| compound | space group | case | theory | remark | result | experiment |
|---|---|---|---|---|---|---|
| Co₂Ag₂Al₃ | No. 8 | -1% [001] uniaxial strain | EAM (force field) | doubtful: it relaxed to a cell whose proportions differ from the given one's by over 8% | energy relative to the unstrained cell 0.731 meV/atom; uniaxial stress, positive in tension -1.576 GPa | - |
| MgZnO₂ | No. 156 | +2.4% [0001] uniaxial strain | HSE06@PBE | - | theoretical smallest direct gap 3.388 eV | MgZnO2 (alloy, P63mc): band gap = 4.5 eV (film) |
| K2NiF4-type dicalcium silicate | - | +2% (110) biaxial strain, out-of-plane dimension fixed | r2SCAN meta-GGA | doubtful | hole mass (harmonic mean over directions) 1.097 m_e | - |
| Cu2PbPAs | P4mm | at 6 GPa | GGA-PBE | - | lattice constant a 3.664 Å; lattice constant c 7.293 Å; density 7.468 g/cm³; mean distance to the nearest neighbour 2.481 Å; shortest distance from P to its first shell of neighbours 2.374 Å; longest distance from P to its first shell of neighbours 2.374 Å | - |
| SnPbSi2Ge4 | I-4 | -1% biaxial strain in the (001) plane | HSE06 hybrid DFT | - | theoretical smallest direct gap 0.693 eV | - |
| CoNi2Fe | I-4m2 | - | MS2 | - | net moment 1.45 μB/atom | - |
| RuCoNiSi₆ | No. 156 | - | optB88-vdW | doubtful: it includes the strain energy of another functional's geometry | energy of formation -0.27 eV/atom | - |
| WMo7N8 | P3m1 | - | MACE-MPA-0 (machine-learned potential) | - | bulk modulus 369 GPa | - |
| Pt6CoNiSi8 | Cm | +3% biaxial strain in the (001) plane | LAK | - | density of states within about 0.4 eV of the Fermi level 0.268 states/eV per atom | - |
| tantalum pentoxide (Ta₂O₅) | No. 65 | +0.8% [100] uniaxial strain | GLLB-SC | - | hole mass (harmonic mean over directions) 2.702 m_e | - |
| ZrNbSiGe | No. 25 | - | PET-OMAD-S (machine-learned potential) | without LO-TO splitting | top optical phonon 395 cm-1 | - |
| SiGeO₄ | No. 216 | - | r2SCAN meta-GGA | - | mean electron mass 0.50 m_e | - |
| tetragonal perovskite lead titanate | - | under biaxial strain of +1% in the (001) plane | GGA-PBE | - | volume 14.0 Å³/atom | unstrained PbTiO3 (P4mm): volume = 12.63 Å³/atom (diffraction) |
| SbAgSn₂Bi₂ | No. 187 | - | GGA-PBEsol | doubtful: it includes the strain energy of another functional's geometry | energy of formation 0.13 eV/atom | - |
| In₄YAs₃N₈ | No. 156 | - | revTPSS | - | density of states within about 0.4 eV of the Fermi level 0.105 states/eV per atom | - |
| CuBiTeCl2 | Cmcm | - | HSE06 hybrid DFT | - | theoretical smallest direct gap 2.142 eV | - |
| rock-salt CdTe | Fm-3m | - | revPBE | - | density of states within about 0.2 eV of the Fermi level 0.421 states/eV per atom; mean Fermi velocity 5.376 10⁵ m/s | - |
| Mg₂TiGeO₆ | No. 146 | - | PET-OMat-S (machine-learned potential) | without LO-TO splitting | top optical phonon 677 cm-1 | - |
| IrNi₂Si₆ | No. 164 | - | GGA-PBE | - | volume 14.2 Å³/atom | - |
| YAlN₂ | No. 156 | - | PET-OMat-S+D3(BJ) (machine-learned potential) | - | energy of formation -1.39 eV/atom | - |
| RuIr5 | C2/m | - | r2SCAN meta-GGA | - | lattice constant a 4.694 Å; lattice constant b 8.134 Å; lattice constant c 4.694 Å; density 20.88 g/cm³; mean distance to the nearest neighbour 2.699 Å; β of the conventional cell 109.5 ° | - |
| PbSi₂C₃ | No. 44 | +0.8% [010] uniaxial strain | GGA-PBE | - | longest distance from C to its first shell of neighbours 1.947 Å; mean transverse strain -0.142 % | - |
| Ru₁₁Mo | No. 25 | +3% [100] uniaxial strain | GGA-PBE | - | lattice constant a 2.812 Å; lattice constant b 12.86 Å; lattice constant c 4.691 Å; density 11.83 g/cm³; mean distance to the nearest neighbour 2.655 Å; shortest distance from Ru to its first shell of neighbours 2.642 Å | - |
| Mo₃ReS₈ | - | 2D form, ε_biax = +1% in plane | GGA-PBE | - | work function 4.29 eV | - |